Crystal & Space group & Case & Functional & Remark & Result & expt. \\
\hline
BC8 germanium & - & - & r2SCAN & - & density of states N(E) averaged over approximately EF ± 0.2 eV 0.132 states/eV per atom & - \\
Fe7Co & Pmmm & - & PET-OMat-S (machine-learned potential) & - & V/N 10.6 Å^3/atom & - \\
H2CdSnO4 & Pm & - & mBJ & - & calculated minimum direct band gap 2.929 eV & - \\
L12 LaSn3 & Pm-3m & - & r2SCAN & - & bulk modulus 59 GPa & bulk modulus = 51.5 GPa (295 K, from elastic constants of the neutron phonon dispersion) \\
BaSrTiRuO6 & P4mm & ε_biax = -1.5% in the (110) plane & PBE & doubtful & degree of spin polarisation around EF 9.92 %; maximum spin magnetic moment on a single atom 0.255 μ_B & - \\
tetragonal barium titanate & P4mm & +0.5% [001] uniaxial strain & rigid-ion Morse (force field) & doubtful & V/N 12.8 Å^3/atom & unstrained BaTiO3 (P4mm): volume = 12.86 Å³/atom (diffraction) \\
PbCaZr2O6 & I-42m & - & MS2 & - & formation enthalpy -3.03 eV per atom & - \\
ZrSiC2 & P3m1 & ε_biax = +2% in the (0001) plane & MACE-MPA-0 (machine-learned potential) & - & V/N 13.8 Å^3/atom & - \\
In2TeSe & Cm & - & PBE+D3(BJ) & - & hole conductivity effective mass (directional harmonic mean) 0.198 m_0 & - \\
WMo2TaTe8 & Pm & - & LDA (VWN) & - & calculated VBM–CBM gap 0.00 eV & - \\
manganese phosphorus trisulfide (MnPS3) & C2/m & - & LDA & not the ground state & total magnetic moment per atom 0.98 μ_B/atom & - \\
TiHfC2 & R-3m & - & PET-OMAD-S (machine-learned potential) & - & V/N 11.1 Å^3/atom & - \\
NbGe2 & Fddd & - & PBEsol & doubtful: it includes the strain energy of another functional's geometry & formation enthalpy -0.39 eV per atom & NbGe2 (hexagonal, P6222): formation enthalpy = -87.1 kJ/mol (298 K, derived from disproportionation temperature and thermodynamic data) \\
InGaAlSb3 & P3m1 & - & HSE06 & - & calculated minimum direct band gap 0.162 eV & - \\
RuNi & R-3m & +1.5% biaxial strain in the (0001) plane & PET-MAD-S 1.6 (machine-learned potential) & - & V/N 12.4 Å^3/atom & - \\
CdMgS2 & P3m1 & - & PBE+D3(BJ) & doubtful: the cell isn't fully relaxed & V/N 24.0 Å^3/atom & - \\
Ba2HfZrO6 & P4/mmm & at 6 GPa & LDA & - & electron effective mass m* 0.46 m_0 & - \\
NbZrSi2O8 & I-4m2 & ε_biax = -1.5% in the (110) plane & PBEsol & doubtful & density of states N(E) averaged over approximately EF ± 0.4 eV 0.229 states/eV per atom & - \\
Pt3PdSi4 & Pm & ε_biax = +1.2% in the (100) plane & PBE & - & calculated VBM–CBM gap 0.00 eV & - \\
γ-Ge3N4 & Fd-3m & -0.75% biaxial strain in the (001) plane & PBEsol & - & V/N 9.9 Å^3/atom & - \\
Hf2NbTiO8 & P-42m & - & MACE-MPA-0 (machine-learned potential) & - & V/N 10.8 Å^3/atom & - \\
PbPdCo2O4 & P2/m & -0.75% [010] uniaxial strain & PBEsol & - & distance from O to its farthest first-shell neighbor 2.178 angstrom; strain averaged over the two transverse directions 0.194 % & - \\
K3CrF7 & P4/mbm & AFM stacking of FM (100) layers & vdW-DF2 & - & V/N 16.1 Å^3/atom & - \\
GaAl3PSbAs2 & Amm2 & ε_biax = +2.4% in the (001) plane & PBE & - & strain energy 8.463 meV/atom; half-trace of the in-plane stress tensor (compression negative) 2.257 GPa & - \\
CSiO4 & F-43m & - & AM05 & - & V/N 13.6 Å^3/atom & - \\
rutile ruthenium dioxide & - & - & optB88-vdW & - & density of states N(E) averaged over approximately EF ± 0.2 eV 0.548 states/eV per atom & - \\
MoS2 & - & sheet & non-SCC DFTB+LJ (tight binding) & - & electron effective mass m* 0.59 m_0 & - \\
silver sulfide (Ag2S) & Cmcm & -1.5% [100] uniaxial strain & PBEsol & - & V/N 19.6 Å^3/atom & unstrained Ag2S (P21/c): volume = 17.97 Å³/atom (diffraction) \\
InGa4P4Sb & R3m & -1% [0001] uniaxial strain & PBEsol & - & strain energy 0.990 meV/atom; uniaxial stress (+ tensile, − compressive) -1.316 GPa & - \\
Nb4V2Ge5 & Ibam & - & PBE & - & V/N 15.9 Å^3/atom & - \\
MgZn3O4 & Cm & +0.5% uniaxial strain along [001] & PBE & - & hole conductivity effective mass (directional harmonic mean) 0.647 m_0; strain energy 0.110 meV/atom; uniaxial stress (+ tensile, − compressive) 0.563 GPa & - \\
TiNbAl2 & Amm2 & - & SCAN & - & density of states N(E) averaged over approximately EF ± 0.4 eV 0.593 states/eV per atom & - \\